karrooite (magnesium dititanate)
functional: HSE06
a-axis length: 3.714 Å
unit-cell parameter b: 9.698 Å
cell parameter along the c axis: 10.007 Å
experiment: a = 3.739, b = 9.719, c = 10.016 Å (powder XRD, on the paper's own axes)

ReO3-type scandium fluoride
functional: PBE+D3
a-axis length: 4.049 Å
experiment: a = 4.01 Å (cubic, A-site-vacant perovskite)

kesterite copper zinc germanium selenide
functional: PBE0
a-axis length: 5.639 Å
cell parameter along the c axis: 11.112 Å
experiment: a = 5.603, c = 11.045 Å (kesterite)

Cs2W3O9(TeO3) in #173
functional: r2SCAN
a-axis length: 7.339 Å
cell parameter along the c axis: 12.552 Å
experiment: a = 7.328, c = 12.408 Å (296 K, diffraction)

Na2MoO4 in Fd-3m
functional: r2SCAN
a-axis length: 9.049 Å
experiment: a = 9.109 Å (298 K, diffraction)

LaRu4Sb12 in Im-3
functional: PBE+D3
a-axis length: 9.278 Å
experiment: a = 9.27 Å (X-ray diffraction)

rutile-type cobalt(II) fluoride
functional: r2SCAN
a-axis length: 4.664 Å
cell parameter along the c axis: 3.186 Å
experiment: a = 4.669, c = 3.196 Å (rutile)

A15 niobium-tin in #223
functional: r2SCANh
a-axis length: 5.293 Å
experiment: a = 5.293 Å (A15, 298 K)

silver indium telluride (AgInTe2) in #122
functional: optB86b-vdW
a-axis length: 6.499 Å
cell parameter along the c axis: 12.871 Å
experiment: a = 6.42, c = 12.59 Å (chalcopyrite, 298 K)

CuInTe2 in I-42d
functional: vdW-DF3-opt2
a-axis length: 6.240 Å
cell parameter along the c axis: 12.525 Å
experiment: a = 6.179, c = 12.36 Å

spinel FeV2O4
functional: r2SCAN+D3
remark: D3 may have made this false
a-axis length: 8.349 Å
experiment: a = 8.47 Å (spinel)

MnP-type iridium monosilicide
functional: rVV10
a-axis length: 5.611 Å
unit-cell parameter b: 3.335 Å
cell parameter along the c axis: 6.333 Å
experiment: a = 5.546 Å (powder, on the paper's own axes)